First-principles data

1. body-centered cubic Ba: rVV10 bulk modulus 10 GPa; vs experiment: bulk modulus = 9.3 GPa (quoted experiment)
2. alpha-MoSi2 (I4/mmm): MS2 bulk modulus 218 GPa; vs experiment: bulk modulus = 188.7 GPa (tetragonal, 298 K, sample density 5.966 g/cm3, about 95% dense)
3. zinc blende HgSe: r²SCAN bulk modulus 50 GPa; vs experiment: bulk modulus = 51.6 GPa (zinc blende, high-pressure elastic constant measurement)
4. Be4Si2O7(OH)2 (Cmc2_1): optB88-vdW bulk modulus 74 GPa; vs experiment: bulk modulus = 70 GPa (bertrandite, single crystal, isothermal, static compression)
5. A15 Nb3Sn: GGA-PBEsol bulk modulus 178 GPa; vs experiment: bulk modulus = 160 GPa (300 K)
6. CuAs2O4 (P42/mbc): B3LYP, Reuss's bound, as under hydrostatic pressure bulk modulus 8 GPa
7. hexagonal MgB2: AM05 bulk modulus 152 GPa; vs experiment: bulk modulus = 147.2 GPa
8. wurtzite BeO (P6_3mc): revPBE+D3 bulk modulus 218 GPa; vs experiment: bulk modulus = 210 GPa (bromellite)
9. baddeleyite (ZrO2): vdW-DF3-opt2, Reuss's bound, as under hydrostatic pressure bulk modulus 151 GPa; vs experiment: bulk modulus = 187 GPa (single crystal, average of single-crystal elastic constants from Brillouin scattering)
10. Ba2YCu3O7 (Pmmm): optB86b-vdW, Reuss's bound, as under hydrostatic pressure bulk modulus 121 GPa; vs experiment: bulk modulus = 103 GPa (oxygen-deficient O7-δ, high-pressure X-ray diffraction)
11. calcite-type CoCO3: revPBE+D3 (remark: D3 may have made this false) bulk modulus 120 GPa; vs experiment: bulk modulus = 125 GPa
12. lanthanum sulfide (La3S4) (I-43d): optB86b-vdW bulk modulus 82 GPa; vs experiment: bulk modulus = 74 GPa
13. body-centered cubic Na: revPBE+D3 bulk modulus 9 GPa; vs experiment: bulk modulus = 6.3 GPa (293 K)
14. nichromite (NiCr2O4): GGA-PBEsol bulk modulus 199 GPa; vs experiment: NiCr2O4 (I41/amd): bulk modulus = 183 GPa (powder, 300 K, synchrotron XRD in helium-loaded diamond-anvil cell)
15. O'3-NaNiO2: r²SCAN0 bulk modulus 137 GPa; vs experiment: bulk modulus = 119.6 GPa (monoclinic Jahn-Teller distorted layered, 290 K, high-pressure neutron powder diffraction)
16. pyrite FeS2 (Pa-3): PET-OMAD, Reuss's bound at 300 K, on a structure that the potential relaxed and DFT didn't bulk modulus 157 GPa; vs experiment: bulk modulus = 147.9 GPa (pyrite, from elastic constants)
17. barium yttrium copper oxide (Ba2YCu4O8) (Cmmm): r²SCAN bulk modulus 118 GPa; vs experiment: bulk modulus = 118 GPa (powder, neutron diffraction)
18. powellite (CaMoO4): PET-OMat, Reuss's bound at 300 K, on a structure that the potential relaxed and DFT didn't bulk modulus 68 GPa; vs experiment: bulk modulus = 83 GPa
19. hexagonal ReB2: r²SCANh bulk modulus 365 GPa; vs experiment: bulk modulus = 334 GPa
20. potassium lead chloride (KPb2Cl5) (P2_1/c): BLYP bulk modulus 9 GPa
21. hcp Dy: rev-vdW-DF2 bulk modulus 42 GPa; vs experiment: bulk modulus = 41.1 GPa (hexagonal, single crystal, 298 K, adiabatic, from single-crystal elastic constants, Voigt average)
22. B1 NaCl: SCAN bulk modulus 31 GPa; vs experiment: bulk modulus = 24.1 GPa
23. cerium ruthenium silicide (CeRu2Si2) (I4/mmm): OFR2 bulk modulus 156 GPa
24. triclinic CuWO4 (P-1): revPBE (remark: it relaxed far from the starting structure) bulk modulus 53 GPa; vs experiment: bulk modulus = 139 GPa (triclinic cuproscheelite, high-pressure powder x-ray diffraction)